## GeCrTe₃, isolated sheet
DFT-LDA results
lattice constant a: 6.711 Å
mean distance to the nearest neighbour: 2.560 Å
height between the outermost atoms: 3.346 Å
mean distance from Ge to its 4 nearest neighbours: 2.527 Å

## Pb2SeTe [R-3m], (11-20) surface, 8.8 Å film
HSE03 results
calculated band gap: 1.22 eV
experiment: bulk PbSe0.5Te0.5 (alloy, Fm-3m): band gap 0.3 eV (300 K, optical gap)

## SnGeSe2 [P21/m], sheet, 1 layer
DFT-LDA results
ionization energy: 5.00 eV

## C40 niobium disilicide(0001) surface [No. 181], d_slab = 4.4 Å
GGA-PBE results
mean distance to the nearest neighbour: 2.587 Å
distance between the film's outermost nuclei: 2.307 Å
shortest distance between two atoms: 2.587 Å